According to DFT-r2SCAN, RhSi2Tc in P21 has a calculated density of 8.03 g/cm³, a signed distance to the hull of all other phases (positive above) of 29 meV/atom, an E_coh of 5.91 eV per atom and a DOS at the Fermi level of 0.17 per eV per atom.
According to the learned potential PET-MAD (on structures that it relaxed and DFT didn't), sodium fluoroborate (NaBF4) in Pmn21 (ion: Na, by: vacancy) has an E_m for Na vacancy migration (ML potential) of 0.36 eV and an E_m(V_Na) for 3D percolation (MLIP) of 0.76 eV.
At the DFT-r2SCAN level, Gd2O7Os in Cmcm shows a largest atomic magnetic moment of 6.86 μ_B, a magnetization of 0.00 T and a ferromagnetic stabilization energy relative to the lowest competing magnetic order of -4 meV per magnetic atom.
According to r2SCAN+D4, Cu2Sb in P4/nmm has a calculated density of 8.67 g/cm³ and a DOS at the Fermi level of 0.263 per eV per atom. As measured, Cu2Sb (P4/nmm) has a density of 8.42 g/cm³ (cuprostibite, calculated from cell, natural mineral, X-ray).
According to r2SCAN+U, Ba2Ce2O5 in Pbam has an E_form of -3.3 eV per atom.
According to r2SCAN+U+rVV10, tungsten tetrachloride (WCl4) in C2 has a largest atomic magnetic moment of 1.17 μ_B, a magnetization of 0.00 T and a ferromagnetic stabilization energy relative to the lowest competing magnetic order of -4 meV per magnetic atom.
According to r2SCAN+U, tetragonal calcium manganate has an E_form of -2.5 eV per atom. As measured, CaMnO3 (Pnma) has a formation enthalpy of -1238 kJ/mol, or -2.566 eV/atom (powder).
At the DFT-r2SCAN level, O6SbSr2Tl in P21/c shows a calculated density of 7.08 g/cm³, a signed distance to the hull of all other phases (positive above) of -24 meV/atom and an E_coh of 4.66 eV per atom.